First-principles data

DFT-PBEsol run on SrCaRu₂O₆ (I4̄2m, tetragonal), +3% [110] uniaxial strain finished: density of states within about 0.2 eV of the Fermi level = 0.741 states/eV per atom, spin polarisation near the Fermi level = -23.61 %, largest spin moment on one atom = 0.184 μB, energy relative to the unstrained cell = 2.689 meV/atom, uniaxial stress, positive in tension = 2.818 GPa
DFT-r2SCAN run on B2 WMo finished: lattice constant a = 3.164 Å, density = 14.66 g/cm³, mean distance to the nearest neighbour = 2.740 Å, shortest distance from W to another atom = 2.740 Å
EAM (force field) run on L12 Fe3Ni (Pm-3m), -1% uniaxial strain along [001] finished: energy relative to the unstrained cell = 0.221 meV/atom, uniaxial stress, positive in tension = -0.611 GPa
DFT (LDA) run on Ti2CS2 (I4/mmm) (remark: doubtful: it relaxed to a cell whose proportions differ from the given one's by over 8%; without LO-TO splitting) finished: top optical phonon = 612 cm⁻¹
PET-OMat-S (machine-learned potential) run on Mg₄HfSnSi₂N₈ (P1, triclinic) finished: volume = 12.5 Å³ per atom
DFT-PBE run on InAl₂N₃ (Cm, monoclinic) finished: hole mass (harmonic mean over directions) = 0.635 m_e
LDA+U run on ZnCdSe₂ (P3m1, trigonal) finished: volume = 24.0 Å³ per atom
DFT-PBEsol run on Y₂CO (R3̄m, rhombohedral) finished: lowest optical phonon at the zone centre (negative if imaginary) = 129.6 cm⁻¹
DFT-PBE run on hexagonal diamond Sn (P63/mmc) finished: volume = 36.7 Å³ per atom [measured: Sn (I41/amd): volume 27.06 Å³/atom (298 K, diffraction)]
DFT-PBEsol run on InAlCdO₄ (R3m, rhombohedral) finished: volume = 12.3 Å³ per atom
PBE+D3(BJ) run on ReSTe (R3m, rhombohedral) finished: volume = 19.8 Å³ per atom [measured: ReSTe (F-43m): volume 21.11 Å³/atom (296 K, diffraction)]
DFT-PBE run on Pb₂TiSnO₆ (Amm2, orthorhombic) finished: mean electron mass = 0.42 electron masses
DFT-PBEsol run on Ru3Cu2NiAl6 (Cmmm) finished: calculated band gap = 0.00 eV
GFN1-xTB (tight binding) run on WSe₂, nanosheet finished: calculated smallest direct gap = 2.041 eV
DFT-PBEsol run on MgLaYO₄ (I4mm, tetragonal), under 6 GPa (remark: doubtful) finished: hole mass (harmonic mean over directions) = 1.670 m_e
DFT-PBEsol run on WS₃ (P4/nmm, tetragonal) finished: energy of formation = -0.08 eV per atom